Crystal & Space group & System & Functional & Remark & Result & experiment \\
\hline
HfPt$_{2}$Y & P4/mmm & - & MS2 & - & N(E) within ~0.2 eV of E$_{F}$ 0.725 states/eV per atom; average Fermi velocity 4.660 10⁵ m/s & - \\
Mo$_{3}$Pt$_{5}$ & Pmm2 & - & r2SCAN & - & N(E) within ~0.2 eV of E$_{F}$ 0.826 states/eV per atom & - \\
Fe$_{2}$Ge$_{2}$LaTi & P$\bar{3}$m1 & - & HSE06 & - & N(E) within ~0.2 eV of E$_{F}$ 0.344 states/eV per atom & - \\
Cr$_{2}$LaSi$_{2}$ & I4/mmm & - & TASK & not the ground state & N(E) within ~0.2 eV of E$_{F}$ 0.483 states/eV per atom; largest on-site spin moment 3.222 Bohr magnetons & - \\
B$_{2}$Ru$_{3}$Y & P6/mmm & on the lattice of URu3B2 & LDA & - & N(E) within ~0.2 eV of E$_{F}$ 0.601 states/eV per atom & - \\
CoNi$_{2}$Si$_{6}$ & I4/mmm & - & r2SCAN & - & N(E) within ~0.2 eV of E$_{F}$ 0.132 states/eV per atom & - \\
Nb$_{5}$Se$_{4}$ & I4/m & +2.25% shear strain between [001] and [100] & mBEEF & - & N(E) within ~0.2 eV of E$_{F}$ 0.516 states/eV per atom & - \\
Sb$_{4}$W & C2/c & - & r²SCAN+rVV10 & - & N(E) within ~0.2 eV of E$_{F}$ 0.310 states/eV per atom & - \\
MoS$_{6}$SnZr & P3m1 & - & OFR2 & - & N(E) within ~0.2 eV of E$_{F}$ 0.231 states/eV per atom & - \\
Ta4IrZn3 & Pmmm & - & optB88-vdW & - & N(E) within ~0.2 eV of E$_{F}$ 0.510 states/eV per atom & - \\
ZrRuCo4 & F-43m & - & BEEF-vdW & - & N(E) within ~0.2 eV of E$_{F}$ 1.076 states/eV per atom; near-E$_{F}$ spin polarization -61.89 %; largest on-site spin moment 1.482 Bohr magnetons & - \\
Lu$_{2}$N$_{2}$P & I4/mmm & - & HSE06 & - & N(E) within ~0.2 eV of E$_{F}$ 0.325 states/eV per atom & - \\
tantalum dioxide & Fmm2 & - & LDA & - & N(E) within ~0.2 eV of E$_{F}$ 0.585 states/eV per atom; average Fermi velocity 2.350 10⁵ m/s & - \\
In$_{5}$Pd & P4/mmm & - & PBEsol & - & N(E) within ~0.2 eV of E$_{F}$ 0.381 states/eV per atom & - \\
Ag$_{4}$Sr & I4/mmm & - & HSE06 & - & N(E) within ~0.2 eV of E$_{F}$ 0.309 states/eV per atom & - \\
LiMoOP & Pmma & - & vdW-DF2 & - & N(E) within ~0.2 eV of E$_{F}$ 0.651 states/eV per atom & - \\
FeNbNi$_{2}$ & P4/mmm & - & MS1 & - & N(E) within ~0.2 eV of E$_{F}$ 0.864 states/eV per atom; average Fermi velocity 2.767 10⁵ m/s; near-E$_{F}$ spin polarization -52.59 %; largest on-site spin moment 2.365 Bohr magnetons & - \\
RuTa & P4/mmm & +1% biaxial strain in the (100) plane, other dimensions held & TM & - & N(E) within ~0.2 eV of E$_{F}$ 1.000 states/eV per atom; average Fermi velocity 4.762 10⁵ m/s; elastic strain energy 5.596 meV atom⁻¹; mean in-plane stress (negative in compression) 5.866 GPa & - \\
Au$_{3}$W & Pmmn & +1.5% uniaxial strain along [010], other dimensions held & HSE06 & - & N(E) within ~0.2 eV of E$_{F}$ 0.808 states/eV per atom; elastic strain energy 2.652 meV atom⁻¹; uniaxial stress (tension positive) 3.263 GPa & - \\
Al$_{2}$HfN$_{4}$V & R3m & - & r2SCAN & - & N(E) within ~0.2 eV of E$_{F}$ 0.212 states/eV per atom & - \\
CoCuNiZr & Pmmm & - & HSEsol & - & N(E) within ~0.2 eV of E$_{F}$ 0.144 states/eV per atom; shear modulus (VRH average) 86.82 GPa; E$_{Hill}$ 226.1 GPa; Poisson's ratio ν$_{H}$ in the Hill approximation 0.302; longitudinal sound velocity v$_{l}$ (polycrystalline) 5.839 km s⁻¹; v$_{t}$ (polycrystal) 3.111 km s⁻¹ & - \\
AuCuPd$_{2}$Zn & Cmcm & - & PBEsol & - & N(E) within ~0.2 eV of E$_{F}$ 0.295 states/eV per atom; shear modulus (VRH average) 48.35 GPa; E$_{Hill}$ 132.8 GPa; Poisson's ratio ν$_{H}$ in the Hill approximation 0.373; longitudinal sound velocity v$_{l}$ (polycrystalline) 4.348 km s⁻¹; v$_{t}$ (polycrystal) 1.955 km s⁻¹ & - \\
Bi$_{2}$CdSn & P4/mmm & - & PBEsol & - & N(E) within ~0.2 eV of E$_{F}$ 0.558 states/eV per atom; average Fermi velocity 8.516 10⁵ m/s & - \\
FeNi & Pm-3m & - & vdW-DF-cx & - & N(E) within ~0.2 eV of E$_{F}$ 1.605 states/eV per atom; average Fermi velocity 2.572 10⁵ m/s; near-E$_{F}$ spin polarization -79.01 %; largest on-site spin moment 2.708 Bohr magnetons & FeNi (alloy, Fm-3m): ordered moment = 2.6 μB (for Fe, neutron diffuse scattering) \\
Al$_{6}$NiRh$_{3}$ & Amm2 & at 12 GPa & r2SCAN & - & N(E) within ~0.2 eV of E$_{F}$ 0.412 states/eV per atom & - \\
Cu$_{2}$Nb & P6/mmm & - & BLYP & - & N(E) within ~0.2 eV of E$_{F}$ 0.320 states/eV per atom; average Fermi velocity 5.331 10⁵ m/s; shear modulus (VRH average) 71.25 GPa; E$_{Hill}$ 185.0 GPa; elastic stiffness constant C$_{11}$ 265.5 GPa; elastic stiffness constant C$_{12}$ 99.96 GPa & - \\
Sn6NO & R-3 & - & PBEsol & - & N(E) within ~0.2 eV of E$_{F}$ 0.560 states/eV per atom; elastic stiffness constant C$_{11}$ 77.17 GPa; elastic stiffness constant C$_{12}$ 66.33 GPa; elastic stiffness constant C$_{13}$ 59.19 GPa; elastic stiffness constant C$_{33}$ 74.58 GPa; elastic stiffness constant C$_{44}$ -5.69 GPa & - \\
S$_{2}$Se$_{4}$TaW$_{2}$ & P3m1 & at 4 GPa & LDA & - & N(E) within ~0.2 eV of E$_{F}$ 0.309 states/eV per atom & - \\
Mo3Pt3Co2 & Pmm2 & +4.5% shear strain between [001] and [100] & BLYP & - & N(E) within ~0.2 eV of E$_{F}$ 1.004 states/eV per atom; near-E$_{F}$ spin polarization -20.33 %; largest on-site spin moment 1.355 Bohr magnetons & - \\
F$_{6}$NaRh & R$\bar{3}$ & +1% biaxial strain in the (0001) plane & MVS & - & N(E) within ~0.2 eV of E$_{F}$ 0.890 states/eV per atom; near-E$_{F}$ spin polarization -100 %; largest on-site spin moment 1.241 Bohr magnetons & - \\
OsRb$_{3}$S$_{4}$ & I4/mmm & - & SCAN+rVV10 & - & N(E) within ~0.2 eV of E$_{F}$ 0.459 states/eV per atom; near-E$_{F}$ spin polarization 59.53 %; largest on-site spin moment 0.790 Bohr magnetons & - \\
Co2RuSi2 & R3m & - & HISS & - & N(E) within ~0.2 eV of E$_{F}$ 0.247 states/eV per atom; near-E$_{F}$ spin polarization -23.71 %; largest on-site spin moment 1.480 Bohr magnetons & - \\